HSE06 predicts that tetragonal ZnAl2SnP4 (I-42m, #121) has a heat of formation of -0.50 eV atom⁻¹.
PET-OMAD-S (machine-learned potential) gives cubic Y2AlAg (Fm-3m, #225) a heat of formation of -0.37 eV atom⁻¹.
PBEsol predicts that cubic Ti3SnH (Pm-3m, #221) has a heat of formation of -0.48 eV atom⁻¹.
HSE06+D3(BJ) gives rhombohedral Ag2TeBr6 (R-3, #148) a heat of formation of -0.58 eV atom⁻¹.
HSE06 gives orthorhombic VW3CN3 (Pmm2, #25) a heat of formation of -0.45 eV atom⁻¹.
PBEsol predicts that Zr3Zn (Pm-3m) has a heat of formation of -0.16 eV atom⁻¹.
SCAN+rVV10 predicts that tetragonal Nb4CuGa (I422, #97) has a heat of formation of -0.17 eV atom⁻¹.
SCAN gives trigonal TiPtS3Se (P3m1, #156) (remark: doubtful: it includes the strain energy of another functional's geometry) a heat of formation of -1.00 eV atom⁻¹.
MS0 gives tetragonal Nb2ReZn (P4/mmm, #123) a heat of formation of -0.11 eV atom⁻¹.
Measurements on Co2FeSi (Fm-3m) find a formation enthalpy of -154 kJ/mol (powder, 298 K, high-temperature direct synthesis calorimetry). SevenNet-0 (machine-learned potential) predicts that cubic Co2FeSi (Fm-3m, #225) has a heat of formation of -0.40 eV atom⁻¹.
PBEsol predicts that cubic Al5AgSe8 (F-43m, #216) has a heat of formation of -0.75 eV atom⁻¹.
r2SCAN predicts that CaPtF (R-3m) has a heat of formation of -2.38 eV atom⁻¹.